Relaxed structures from a DFT study of Ta on Si's site in ZrSiO4 (I41/amd)

They can include metastable forms and reference structures, such as a clean host or a free molecule. Learned potentials proposed many of the starting structures, and made any amorphous part.

A periodic cell (O168Si41TaZr42, atomic moments summing to 0.7 μB), relaxed in r2SCAN with forces of up to 0.16 eV/Å left:
252
Lattice="-13.2452 0 5.988 -6.6226 -13.2452 0 3.3113 3.3113 14.9701" pbc="T T T"
O -4.535 -8.278 0.306
Si -3.309 -4.966 0.747
O -6.432 -12.902 0.931
O -6.821 -10.275 0.925
O -9.902 -12.796 1.847
O -3.316 -6.189 1.817
O -3.303 -3.744 1.818
Ta -6.629 -11.586 2.242
Si -6.621 -4.951 2.243
Zr -3.298 -1.646 2.246
O -5.416 -8.309 2.643
O -1.205 -1.624 2.645
O -7.847 -8.301 2.676
O -5.392 -1.644 2.675
O -12.047 -11.584 3.327
O -7.839 -4.96 3.316
O -5.4 -4.958 3.312
O -7.937 -11.391 3.565
Si -6.618 -8.286 3.739
Zr -9.931 -4.968 3.739
Zr -3.31 -4.965 3.737
Si -6.614 -1.65 3.745
Zr -9.985 -11.58 3.815
O -9.981 -9.49 4.181
O -9.93 -7.055 4.173
O -3.325 -7.06 4.163
O -9.915 -2.876 4.156
O -3.297 -2.871 4.165
O -3.308 -0.431 4.184
O -13.249 -9.507 4.818
O -6.565 -9.488 4.839
O -13.244 -7.072 4.815
O -6.618 -7.055 4.802
O -6.616 -2.873 4.812
O -6.623 -0.433 4.819
O -0.058 -0.446 4.84
Si -9.942 -8.271 5.248
Zr -13.243 -4.993 5.235
Zr -6.622 -4.965 5.231
Si -9.925 -1.661 5.233
Si -3.31 -1.657 5.246
Zr -13.269 -11.593 5.252
Zr -6.627 -11.589 5.348
O -17.777 -11.532 5.639
O -15.346 -11.586 5.678
O -11.183 -11.588 5.694
O -11.152 -4.969 5.663
O -8.713 -4.964 5.662
O -4.531 -4.962 5.656
O -2.09 -4.964 5.657
O -8.741 -11.61 5.766
O -15.342 -8.293 6.313
O -11.157 -8.267 6.325
O -8.715 -8.287 6.312
O -4.524 -8.27 6.325
O -11.143 -1.702 6.3
O -8.708 -1.651 6.308
O -4.534 -1.658 6.312
O -2.099 -1.662 6.328
Si -16.576 -11.585 6.74
Zr -13.25 -8.29 6.742
Zr -6.622 -8.27 6.735
Si -9.933 -4.965 6.735
Si -3.311 -4.963 6.727
Zr -13.234 -1.706 6.669
Zr -6.622 -1.658 6.739
Si -9.976 -11.592 6.787
O -13.251 -10.375 7.173
O -6.63 -10.362 7.194
O -13.248 -6.205 7.162
O -6.627 -6.186 7.152
O -13.239 -3.771 7.156
O -6.628 -3.749 7.154
O -6.627 0.432 7.172
O -0.002 0.43 7.194
O -16.599 -10.383 7.835
O -9.971 -10.365 7.846
O -9.932 -6.185 7.808
O -3.308 -6.182 7.798
O -9.932 -3.747 7.81
O -3.314 -3.746 7.802
O -9.964 0.432 7.802
O -3.359 0.432 7.85
Si -13.24 -11.595 8.244
Zr -16.567 -8.286 8.231
Zr -9.939 -8.274 8.242
Zr -3.308 -8.273 8.23
Si -13.244 -4.985 8.232
Si -6.627 -4.967 8.226
Zr -9.936 -1.653 8.232
Zr -3.316 -1.653 8.24
Si -0.001 1.657 8.258
O -14.474 -8.29 8.663
O -12.031 -8.282 8.665
O -7.846 -8.272 8.659
O -5.404 -8.272 8.658
O -7.845 -1.659 8.656
O -5.407 -1.659 8.659
O -1.219 -1.659 8.659
O -12.021 -1.635 8.664
O -14.455 -11.596 9.316
O -12.026 -11.59 9.322
O -14.465 -4.978 9.3
O -12.025 -4.979 9.303
O -7.844 -4.969 9.301
O -5.406 -4.969 9.292
O -1.224 1.654 9.319
O 1.227 1.659 9.309
O -18.563 -11.787 9.55
Si -13.252 -8.285 9.734
Si -6.625 -8.277 9.729
Zr -9.934 -4.965 9.727
Zr -3.309 -4.953 9.705
Si -6.628 -1.655 9.73
Si 0.002 -1.655 9.73
Si -13.249 -1.649 9.729
Zr -16.514 -11.598 9.8
Zr -3.315 1.659 9.753
O -3.311 -7.049 10.138
O -3.313 -2.862 10.143
O -16.561 -9.501 10.169
O -9.931 -9.492 10.169
O -9.935 -7.055 10.157
O -9.938 -2.88 10.159
O -9.89 -0.445 10.165
O -3.309 -0.43 10.165
O -13.246 -9.501 10.81
O -6.627 -9.498 10.801
O -13.251 -7.062 10.803
O -6.629 -7.057 10.801
O -13.249 -2.879 10.79
O -6.63 -2.875 10.8
O -6.625 -0.438 10.806
O 0.001 -0.437 10.803
Si -16.558 -8.275 11.23
Si -9.936 -8.27 11.233
Si -3.316 -8.272 11.198
Zr -13.244 -4.97 11.219
Zr -6.623 -4.965 11.218
Si -9.929 -1.662 11.233
Si -3.31 -1.652 11.228
Zr -6.606 1.653 11.237
Zr 0.001 1.651 11.228
O -11.154 -4.969 11.65
O -8.714 -4.971 11.649
O -4.532 -4.926 11.613
O -2.083 -4.917 11.607
O -15.311 -11.593 11.677
O -4.524 1.662 11.664
O -2.087 1.661 11.661
O -17.755 -11.571 11.751
O -15.335 -8.273 12.298
O -11.154 -8.271 12.305
O -8.716 -8.269 12.306
O -4.541 -8.27 12.265
O -8.713 -1.67 12.31
O -2.088 -1.65 12.298
O -11.155 -1.647 12.298
O -4.53 -1.649 12.298
Zr -13.244 -8.28 12.725
Zr -6.634 -8.281 12.724
Si -9.934 -4.969 12.721
Si -3.304 -4.923 12.672
Zr -13.25 -1.664 12.725
Zr -6.621 -1.658 12.725
Zr 0.003 -1.658 12.723
Si -3.302 1.666 12.733
Si -9.894 1.659 12.769
O -6.624 -10.377 13.135
O -13.237 -6.188 13.141
O -6.612 -6.189 13.149
O -13.238 -3.749 13.139
O -6.633 -3.749 13.135
O 0.001 0.433 13.15
O -13.228 -10.371 13.156
O -6.606 0.434 13.154
O -3.289 -6.161 13.691
O -16.505 -10.365 13.829
O -9.927 -10.36 13.802
O -9.932 -6.187 13.796
O -9.935 -3.751 13.793
O -3.309 -3.719 13.768
O -9.892 0.43 13.827
O -3.303 0.446 13.801
Zr -3.316 -8.277 14.115
Zr -9.935 -8.274 14.228
Si -13.238 -4.969 14.212
Si -6.628 -4.962 14.214
Zr -9.93 -1.665 14.227
Zr -3.308 -1.633 14.217
Si -6.606 1.654 14.226
Si 0.003 1.656 14.217
O -14.463 -8.275 14.642
O -12.024 -8.277 14.647
O -5.414 -8.336 14.621
O -12.024 -1.66 14.645
O -7.836 -1.668 14.647
O -5.398 -1.659 14.644
O -1.218 -1.649 14.645
O -7.846 -8.281 14.659
O -14.459 -4.965 15.277
O -12.022 -4.967 15.288
O -7.845 -4.972 15.289
O -5.41 -4.922 15.281
O -7.822 1.652 15.299
O -5.386 1.656 15.297
O -1.21 1.671 15.297
O 1.228 1.656 15.279
Zr -3.319 -4.916 15.646
Si -13.246 -8.279 15.716
Si -6.616 -8.283 15.722
Zr -9.931 -4.969 15.718
Si -6.616 -1.662 15.718
Zr -9.918 1.642 15.719
Zr -3.3 1.667 15.724
O -16.56 -9.501 16.138
O -9.944 -7.056 16.147
O -9.932 -2.887 16.14
O -3.313 -2.853 16.136
O -9.93 -0.455 16.141
O -3.307 -0.418 16.146
O -9.94 -9.493 16.151
O -13.244 -9.498 16.789
O -13.247 -7.057 16.785
O -6.601 -7.054 16.785
O -13.239 -2.875 16.788
O -6.618 -2.878 16.794
O -6.614 -0.44 16.788
Si -9.948 -8.273 17.221
Zr -13.238 -4.963 17.206
Zr -6.619 -4.97 17.217
Si -9.931 -1.67 17.215
Zr -6.61 1.652 17.211
O -11.15 -4.971 17.638
O -8.712 -4.973 17.64
O -11.155 1.604 17.608
O -8.705 1.614 17.612
O -4.521 1.664 17.642
O -15.336 -8.275 18.252
O -11.169 -8.277 18.292
O -11.151 -1.674 18.286
O -8.711 -1.675 18.286
Zr -13.247 -8.273 18.71
Si -9.932 -4.979 18.711
Si -9.934 1.612 18.67
O -13.241 -6.18 19.12
O -13.24 -3.744 19.134
O -6.632 2.877 19.139
O -9.951 2.851 19.685
O -9.928 0.406 19.762
Si -13.243 -4.968 20.201
O -12.022 -1.661 20.634

A periodic cell (O168Si41TaZr42, charge -5), relaxed in r2SCAN:
252
Lattice="-13.2452 0 5.988 -6.6226 -13.2452 0 3.3113 3.3113 14.9701" pbc="T T T"
O -4.534 -8.301 0.3
Si -3.306 -4.968 0.755
O -6.918 -10.244 1.035
O -10.139 -12.765 1.828
O -3.316 -6.212 1.799
O -3.322 -3.759 1.833
Ta -6.653 -11.972 1.977
O -1.141 -0.319 2.003
Si -6.612 -4.968 2.236
Zr -3.043 -1.577 2.251
O -5.324 -1.637 2.634
O -5.426 -8.286 2.661
O -7.876 -8.225 2.711
O -1.327 -2.381 3.034
O -12.005 -11.526 3.308
O -7.834 -4.957 3.309
O -5.403 -4.996 3.317
O -7.937 -11.404 3.532
Si -6.631 -8.277 3.743
Zr -9.925 -4.957 3.739
Zr -3.3 -4.953 3.71
Si -6.528 -1.656 3.716
Zr -9.904 -11.585 3.81
O -9.98 -9.466 4.173
O -3.315 -7.055 4.164
O -9.935 -7.032 4.184
O -9.902 -2.883 4.164
O -3.489 -2.938 4.25
O -3.215 -0.463 4.19
O -13.226 -9.45 4.805
O -13.245 -7.02 4.811
O -6.618 -7.049 4.816
O -6.564 -2.882 4.791
O -6.556 -0.45 4.8
O -0.105 -0.534 4.821
O -6.582 -9.462 4.852
Zr -13.336 -11.578 5.184
Zr -6.657 -11.607 5.2
Si -9.944 -8.26 5.243
Zr -6.603 -4.958 5.227
Si -9.885 -1.655 5.238
Si -3.316 -1.689 5.246
Zr -13.231 -4.903 5.271
O -15.226 -11.592 5.485
O -17.678 -11.498 5.485
O -11.156 -11.597 5.689
O -11.124 -4.971 5.654
O -8.691 -4.955 5.668
O -4.53 -5.019 5.678
O -2.076 -4.949 5.665
O -8.711 -11.594 5.793
O -15.342 -8.316 6.315
O -11.151 -8.254 6.329
O -8.719 -8.281 6.313
O -4.507 -8.259 6.331
O -8.655 -1.684 6.289
O -2.094 -1.735 6.328
O -11.078 -1.646 6.322
O -4.513 -1.603 6.347
Zr -13.259 -8.284 6.726
Zr -6.613 -8.285 6.724
Si -9.916 -4.956 6.734
Si -3.301 -4.967 6.724
Zr -6.615 -1.625 6.722
Zr -13.212 -1.39 6.708
Si -9.972 -11.591 6.773
Si -17.612 -11.769 7.098
O -13.196 -3.78 7.121
O -6.612 -10.356 7.179
O -13.237 -10.349 7.173
O -13.241 -6.216 7.176
O -6.633 -6.188 7.16
O -6.601 -3.74 7.151
O -6.626 0.424 7.181
O 0.012 0.414 7.17
O -9.975 -10.365 7.846
O -9.919 -6.184 7.8
O -3.278 -6.182 7.8
O -9.915 -3.752 7.818
O -3.326 -3.751 7.804
O -16.81 -10.432 7.878
O -9.928 0.406 7.851
O -3.335 0.44 7.855
Si -13.271 -11.583 8.219
Zr -16.591 -8.379 8.22
Zr -9.939 -8.272 8.23
Zr -3.294 -8.271 8.236
Si -13.238 -4.963 8.218
Si -6.621 -4.96 8.216
Zr -9.962 -1.617 8.241
Zr -3.31 -1.647 8.232
Si 0.011 1.649 8.217
O -14.476 -8.309 8.665
O -12.023 -8.275 8.671
O -7.843 -8.275 8.655
O -5.397 -8.265 8.655
O -12.039 -1.709 8.712
O -7.844 -1.672 8.659
O -5.395 -1.656 8.671
O -1.216 -1.665 8.664
O -14.46 -11.569 9.324
O -12.037 -11.591 9.303
O -14.438 -5.056 9.32
O -12.016 -4.978 9.304
O -7.834 -4.957 9.297
O -5.399 -4.97 9.285
O -1.21 1.651 9.295
O 1.236 1.651 9.29
O -18.633 -11.732 9.514
Zr -9.939 -11.583 9.733
Si -13.253 -8.29 9.726
Si -6.62 -8.273 9.722
Zr -9.939 -4.95 9.716
Zr -3.302 -4.955 9.705
Si -6.629 -1.657 9.721
Si 0.008 -1.664 9.727
Zr -16.578 -11.597 9.775
Si -13.276 -1.799 9.76
O -9.919 -7.05 10.143
O -3.306 -7.038 10.129
O -3.306 -2.856 10.141
O -16.535 -9.499 10.193
O -9.926 -9.489 10.159
O -9.927 -2.891 10.192
O -9.888 -0.446 10.196
O -3.299 -0.424 10.16
O -13.235 -9.504 10.808
O -6.626 -9.5 10.782
O -13.236 -7.082 10.812
O -6.627 -7.049 10.787
O -6.618 -2.874 10.796
O -6.627 -0.44 10.8
O 0.012 -0.437 10.782
O -13.026 -2.929 10.929
Si -16.544 -8.259 11.231
Si -9.916 -8.264 11.219
Si -3.28 -8.262 11.211
Zr -13.232 -4.982 11.231
Zr -6.614 -4.965 11.209
Si -9.916 -1.663 11.249
Si -3.299 -1.644 11.224
Zr -6.62 1.653 11.21
Zr 0.019 1.653 11.206
O -11.139 -4.998 11.649
O -8.7 -4.961 11.649
O -4.526 -4.9 11.6
O -2.085 -4.888 11.602
O -4.522 1.655 11.644
O -2.085 1.662 11.635
O 2.116 1.666 11.622
O -17.762 -11.582 11.735
O -15.303 -11.588 11.688
O -4.548 -8.261 12.223
O -15.318 -8.262 12.303
O -11.138 -8.263 12.284
O -8.692 -8.264 12.278
O -8.69 -1.67 12.316
O -11.116 -1.615 12.341
O -4.527 -1.631 12.281
O -2.074 -1.642 12.283
Zr -13.227 -8.287 12.726
Zr -6.583 -8.291 12.733
Si -9.923 -4.962 12.716
Si -3.304 -4.871 12.671
Zr -13.232 -1.667 12.718
Zr 0.017 -1.661 12.725
Zr -6.605 -1.649 12.722
Si -3.298 1.662 12.715
Si -9.904 1.662 12.752
O -6.606 -10.391 13.114
O -6.587 -6.172 13.137
O -6.628 -3.737 13.125
O -6.594 0.437 13.148
O -0.007 0.427 13.092
O -13.208 -10.371 13.151
O -13.228 -6.197 13.15
O -13.239 -3.758 13.182
O -3.31 -6.084 13.704
O -3.319 -3.658 13.735
O -16.506 -10.359 13.816
O -9.924 -10.353 13.763
O -9.924 -6.178 13.781
O -9.932 -3.738 13.783
O -9.881 0.444 13.828
O -3.298 0.442 13.78
Zr -9.909 -8.271 14.198
Zr -3.252 -8.173 14.162
Si -13.23 -4.983 14.227
Si -6.625 -4.948 14.207
Zr -9.92 -1.644 14.232
Zr -3.292 -1.635 14.233
Si 0.007 1.627 14.191
Si -6.577 1.655 14.225
O -5.429 -8.364 14.645
O -14.44 -8.279 14.646
O -12.006 -8.27 14.629
O -7.84 -8.228 14.601
O -5.396 -1.645 14.638
O -1.208 -1.636 14.636
O -12.011 -1.664 14.654
O -7.827 -1.654 14.65
O 1.226 1.549 15.228
O -1.223 1.651 15.225
O -14.456 -4.98 15.283
O -12.006 -4.971 15.289
O -7.856 -4.946 15.261
O -5.426 -4.881 15.281
O -5.353 1.65 15.286
O -7.804 1.655 15.284
Si -13.215 -8.276 15.725
Si -6.65 -8.269 15.719
Zr -9.919 -4.958 15.713
Zr -3.335 -5.011 15.684
Si -6.606 -1.648 15.721
Zr -9.899 1.672 15.723
Zr -3.23 1.672 15.732
O -16.559 -9.478 16.114
O -9.865 -9.472 16.088
O -9.873 -7.035 16.097
O -9.924 -2.861 16.134
O -3.307 -2.854 16.123
O -9.917 -0.43 16.149
O -3.294 -0.423 16.147
O -13.204 -7.03 16.748
O -6.614 -7.01 16.745
O -13.19 -9.518 16.752
O -13.234 -2.881 16.787
O -6.617 -2.864 16.792
O -6.6 -0.423 16.782
Si -9.854 -8.258 17.17
Zr -13.23 -4.981 17.215
Zr -6.607 -4.972 17.215
Si -9.921 -1.649 17.221
Zr -6.571 1.679 17.216
O -11.133 -4.937 17.625
O -8.706 -4.922 17.625
O -8.688 1.681 17.601
O -4.465 1.661 17.634
O -11.119 -8.271 18.148
O -15.271 -8.274 18.188
O -11.152 -1.655 18.271
O -8.691 -1.666 18.272
Si -9.919 -4.924 18.709
Si -9.903 1.668 18.691
Zr -13.127 -8.274 18.791
O -13.223 -6.136 19.075
O -6.583 2.841 19.103
O -13.235 -3.731 19.154
O -9.874 0.409 19.687
O -9.922 2.907 19.723
Si -13.241 -4.977 20.205
O -12.025 -1.65 20.628

A periodic cell (O168Si41TaZr42, charge -4, atomic moments summing to 0.7 μB), relaxed in r2SCAN:
252
Lattice="-13.2452 0 5.988 -6.6226 -13.2452 0 3.3113 3.3113 14.9701" pbc="T T T"
O -4.535 -8.299 0.303
Si -3.308 -4.967 0.758
O -6.873 -10.275 1.022
O -10.128 -12.772 1.83
O -3.316 -6.208 1.804
O -3.332 -3.758 1.836
O -1.1 -0.277 1.944
Ta -6.63 -11.938 2.004
Si -6.613 -4.968 2.241
Zr -3.083 -1.588 2.252
O -5.329 -1.643 2.644
O -7.861 -8.25 2.696
O -5.42 -8.294 2.659
O -1.299 -2.347 2.958
O -12 -11.53 3.31
O -7.835 -4.956 3.312
O -5.402 -4.994 3.319
O -7.923 -11.385 3.525
Si -6.625 -8.282 3.744
Zr -9.925 -4.958 3.742
Zr -3.301 -4.952 3.717
Si -6.538 -1.658 3.722
Zr -9.909 -11.582 3.808
O -9.975 -9.469 4.175
O -3.315 -7.056 4.165
O -9.926 -7.037 4.181
O -9.91 -2.882 4.17
O -3.456 -2.922 4.234
O -3.205 -0.46 4.181
O -13.229 -9.457 4.811
O -6.62 -7.05 4.812
O -13.245 -7.028 4.811
O -6.572 -2.882 4.797
O -6.566 -0.451 4.803
O -0.118 -0.526 4.817
O -6.575 -9.465 4.857
Zr -13.341 -11.58 5.193
Zr -6.654 -11.601 5.226
Si -9.94 -8.261 5.245
Zr -6.605 -4.96 5.231
Si -9.899 -1.652 5.242
Si -3.311 -1.68 5.247
Zr -13.232 -4.923 5.264
O -15.239 -11.597 5.493
O -17.696 -11.469 5.49
O -11.155 -11.601 5.685
O -11.127 -4.976 5.653
O -8.694 -4.954 5.67
O -4.529 -5.007 5.674
O -2.077 -4.95 5.665
O -8.714 -11.6 5.782
O -15.343 -8.309 6.322
O -11.15 -8.253 6.328
O -8.716 -8.282 6.315
O -4.507 -8.257 6.334
O -8.672 -1.679 6.3
O -2.093 -1.727 6.33
O -11.101 -1.636 6.321
O -4.516 -1.604 6.339
Zr -13.255 -8.286 6.729
Zr -6.612 -8.283 6.729
Si -9.92 -4.956 6.735
Si -3.302 -4.965 6.726
Zr -6.617 -1.627 6.724
Zr -13.238 -1.478 6.71
Si -9.972 -11.593 6.771
Si -17.56 -11.716 7.1
O -13.177 -3.774 7.119
O -13.241 -10.351 7.177
O -6.615 -10.358 7.183
O -13.245 -6.207 7.171
O -6.63 -6.186 7.16
O -6.604 -3.74 7.154
O -6.63 0.424 7.182
O 0.011 0.416 7.172
O -9.971 -10.366 7.843
O -9.919 -6.182 7.803
O -3.283 -6.18 7.802
O -9.927 -3.747 7.815
O -3.326 -3.749 7.806
O -9.939 0.41 7.845
O -16.772 -10.415 7.884
O -3.334 0.439 7.854
Si -13.272 -11.585 8.224
Zr -16.579 -8.356 8.231
Zr -9.936 -8.273 8.231
Zr -3.293 -8.27 8.237
Si -13.236 -4.959 8.219
Si -6.62 -4.96 8.22
Zr -9.953 -1.617 8.239
Zr -3.31 -1.648 8.234
Si 0.011 1.648 8.225
O -14.473 -8.303 8.668
O -12.022 -8.274 8.669
O -7.841 -8.274 8.658
O -5.396 -8.268 8.658
O -12.048 -1.658 8.694
O -7.844 -1.668 8.661
O -5.397 -1.657 8.668
O -1.215 -1.666 8.665
O -14.462 -11.574 9.328
O -12.038 -11.591 9.306
O -14.441 -5.038 9.315
O -12.016 -4.976 9.305
O -7.835 -4.957 9.298
O -5.399 -4.971 9.29
O -1.211 1.65 9.301
O 1.236 1.65 9.296
O -18.631 -11.74 9.541
Zr -9.94 -11.585 9.734
Si -13.248 -8.288 9.73
Si -6.619 -8.275 9.726
Zr -9.937 -4.952 9.718
Zr -3.301 -4.955 9.708
Si -6.626 -1.657 9.724
Si 0.009 -1.666 9.728
Zr -16.568 -11.596 9.793
Si -13.277 -1.786 9.754
O -9.92 -7.05 10.146
O -3.306 -7.041 10.132
O -3.307 -2.859 10.144
O -16.535 -9.497 10.197
O -9.928 -9.489 10.159
O -9.936 -2.885 10.182
O -9.886 -0.445 10.193
O -3.301 -0.427 10.164
O -13.234 -9.503 10.81
O -6.625 -9.5 10.789
O -13.234 -7.078 10.812
O -6.623 -7.052 10.793
O -6.617 -2.874 10.798
O -6.624 -0.441 10.804
O 0.012 -0.44 10.786
O -13.043 -2.923 10.912
Si -16.543 -8.258 11.236
Si -9.918 -8.266 11.221
Si -3.282 -8.267 11.205
Zr -13.232 -4.982 11.231
Zr -6.613 -4.966 11.213
Si -9.918 -1.663 11.248
Si -3.3 -1.648 11.227
Zr -6.616 1.653 11.215
Zr 0.016 1.65 11.21
O -11.138 -4.992 11.649
O -8.7 -4.96 11.649
O -4.524 -4.909 11.61
O -2.083 -4.899 11.61
O -4.521 1.655 11.648
O -2.085 1.663 11.638
O 2.111 1.664 11.632
O -17.759 -11.581 11.744
O -15.304 -11.591 11.69
O -4.541 -8.273 12.232
O -15.318 -8.259 12.307
O -11.138 -8.266 12.289
O -8.694 -8.267 12.282
O -8.693 -1.673 12.316
O -11.121 -1.615 12.336
O -4.525 -1.641 12.29
O -2.077 -1.65 12.289
Zr -13.227 -8.286 12.73
Zr -6.592 -8.292 12.733
Si -9.922 -4.962 12.717
Si -3.302 -4.886 12.678
Zr -13.233 -1.667 12.72
Zr -6.607 -1.652 12.725
Zr 0.015 -1.664 12.725
Si -3.297 1.661 12.718
Si -9.9 1.661 12.76
O -6.606 -10.392 13.125
O -6.585 -6.177 13.141
O -6.623 -3.74 13.13
O -0.017 0.424 13.098
O -13.212 -10.372 13.155
O -13.227 -6.196 13.15
O -13.237 -3.758 13.177
O -6.596 0.435 13.152
O -3.308 -6.102 13.717
O -16.502 -10.36 13.822
O -9.921 -10.357 13.771
O -9.92 -6.179 13.782
O -9.929 -3.74 13.786
O -3.311 -3.68 13.756
O -9.879 0.442 13.833
O -3.294 0.441 13.784
Zr -3.263 -8.199 14.127
Zr -9.911 -8.272 14.203
Si -13.23 -4.98 14.227
Si -6.618 -4.953 14.21
Zr -9.921 -1.648 14.235
Zr -3.294 -1.636 14.232
Si 0 1.623 14.195
Si -6.581 1.653 14.229
O -5.418 -8.363 14.646
O -14.44 -8.278 14.65
O -12.005 -8.272 14.635
O -7.834 -8.234 14.605
O -5.394 -1.649 14.643
O -1.211 -1.644 14.64
O -12.012 -1.666 14.654
O -7.827 -1.656 14.652
O 1.221 1.528 15.235
O -1.217 1.652 15.246
O -14.455 -4.978 15.285
O -12.005 -4.971 15.289
O -7.845 -4.952 15.269
O -5.413 -4.895 15.282
O -5.356 1.648 15.289
O -7.806 1.653 15.293
Si -13.215 -8.278 15.728
Si -6.642 -8.273 15.72
Zr -9.918 -4.961 15.713
Zr -3.325 -4.99 15.682
Si -6.607 -1.65 15.724
Zr -9.902 1.667 15.728
Zr -3.24 1.671 15.734
O -16.558 -9.484 16.115
O -9.864 -9.477 16.096
O -9.871 -7.039 16.1
O -9.922 -2.865 16.137
O -3.31 -2.862 16.132
O -3.293 -0.429 16.146
O -9.92 -0.432 16.152
O -13.193 -9.519 16.759
O -13.208 -7.035 16.758
O -6.604 -7.019 16.751
O -13.233 -2.882 16.79
O -6.614 -2.868 16.794
O -6.602 -0.427 16.787
Si -9.854 -8.26 17.174
Zr -13.227 -4.982 17.216
Zr -6.607 -4.974 17.217
Si -9.923 -1.653 17.222
Zr -6.576 1.678 17.22
O -11.13 -4.944 17.626
O -8.703 -4.931 17.629
O -8.693 1.675 17.615
O -4.47 1.658 17.635
O -15.283 -8.284 18.201
O -11.116 -8.269 18.157
O -11.151 -1.659 18.277
O -8.696 -1.663 18.279
Si -9.918 -4.935 18.71
Si -9.911 1.661 18.699
Zr -13.124 -8.273 18.791
O -13.219 -6.138 19.08
O -6.595 2.846 19.109
O -13.232 -3.732 19.157
O -9.898 0.414 19.716
O -9.928 2.888 19.753
Si -13.239 -4.976 20.207
O -12.024 -1.646 20.635

A periodic cell (O64Si15TaZr16, charge -3), relaxed in r2SCAN with forces of up to 0.49 eV/Å left:
96
Lattice="6.6226 -6.6226 5.988 6.6226 6.6226 5.988 -6.6226 -6.6226 5.988" pbc="T T T"
O 1.236 -1.613 2.67
O -1.237 -2.277 2.84
Si -0.005 -1.747 3.726
Zr 3.325 1.636 3.802
O 3.365 -2.889 4.174
O 3.368 -0.454 4.173
O -0.124 -0.494 4.772
O 0.223 -2.883 4.87
Zr -0.079 -4.967 5.199
Si 3.341 -1.667 5.238
O -4.454 -4.898 5.481
O -1.99 -4.886 5.485
O 2.132 -4.964 5.634
O 4.57 -5.041 5.682
O 2.132 1.645 5.739
O 4.574 1.673 5.68
O 2.129 -1.613 6.31
O 4.563 -1.628 6.292
Si 3.318 -4.963 6.727
Zr 0.023 -1.676 6.701
Zr 6.64 -1.602 6.661
Zr 6.649 5.052 6.708
Si 3.363 1.669 6.777
O 6.468 -3.637 6.97
O 0.005 -6.176 7.142
Si -4.264 -5.095 7.085
O 6.701 0.454 7.104
O 6.769 2.888 7.068
O 0.016 -3.721 7.183
O -3.301 -6.23 7.814
O 3.214 -6.148 7.829
O -3.502 -3.8 7.846
O 3.342 -3.714 7.771
O 3.404 0.423 7.804
O 3.342 2.898 7.815
O 5.716 -6.815 7.87
Ta 6.646 -5.192 7.981
Zr -3.277 -8.271 8.228
Zr 3.479 -8.248 8.237
Si -0.009 -4.959 8.213
Zr 3.335 -1.629 8.237
Si 6.718 1.689 8.159
O -1.176 -8.246 8.612
O 1.286 -8.201 8.599
O -1.216 -1.653 8.637
O 7.851 -1.674 8.617
O 1.231 -1.61 8.635
O 5.42 -1.651 8.652
O 5.485 1.608 9.177
O -1.226 -4.961 9.287
O 1.214 -4.942 9.287
O 7.91 1.668 9.253
O 7.868 -5.108 9.528
O 5.354 -4.716 9.476
Si 0.066 -8.21 9.654
Si 6.65 -1.664 9.707
Si 0.009 -1.635 9.702
Zr 9.944 1.625 9.743
Zr 3.354 -4.945 9.75
Zr 3.452 1.697 9.78
O 3.198 -9.46 10.121
O 9.943 -2.894 10.148
O 9.968 -0.469 10.137
O 3.35 -0.437 10.14
O 3.45 -7.05 10.158
O 3.276 -2.856 10.155
O 0.056 -9.423 10.706
O 0.024 -7.008 10.745
O 0.018 -2.877 10.727
O 6.71 -2.853 10.808
O -0.007 -0.432 10.792
O 6.673 -0.443 10.77
Zr 0.054 -11.52 11.081
Si 3.334 -8.289 11.209
Zr 6.619 -4.963 11.22
Zr 0.039 -4.921 11.187
Si 9.959 -1.678 11.215
Si 3.348 -1.636 11.222
O 2.124 -4.995 11.628
O 4.542 -4.978 11.732
O 4.537 -8.373 12.294
O 2.108 -8.238 12.268
O 11.184 -1.754 12.26
O 4.577 -1.688 12.274
O 2.141 -1.618 12.3
O 8.756 -1.638 12.282
Si 3.304 -4.992 12.749
Zr 6.687 -1.631 12.694
O 6.621 -6.203 13.102
O 6.649 -3.731 13.133
O 3.289 -6.226 13.798
O 3.293 -3.757 13.8
Zr 3.318 -8.358 14.197
Si 6.653 -4.978 14.167
O 5.401 -4.984 15.211
O 7.886 -5.017 15.198
